DFT results

We ran r²SCAN on the (101) TiBe8Sn7As12P4 surface (space group P1, #1) (remark: may be polar) and found that its surface formation energy is 0.9 J m-2.

We ran HSE on BiTaO4 (bismuth tantalum oxide) (space group P-1, #2) and found that its calculated minimum direct band gap is 4.17 eV. Measurements on it find a band gap of 2.77 eV (powder, UV-visible diffuse reflectance).

We ran r²SCAN on Cd2Sn3O8 (space group C2/m) and found that its density is 6.67 g/cc, its ΔE vs. competing phases is 41 meV atom⁻¹ and its cohesive energy per atom is 4.32 eV per atom.

We ran r²SCAN+rVV10 on the (100) surface of CsTaN2 (space group I-42d) and found that its VBM depth below vacuum is 3.1 eV.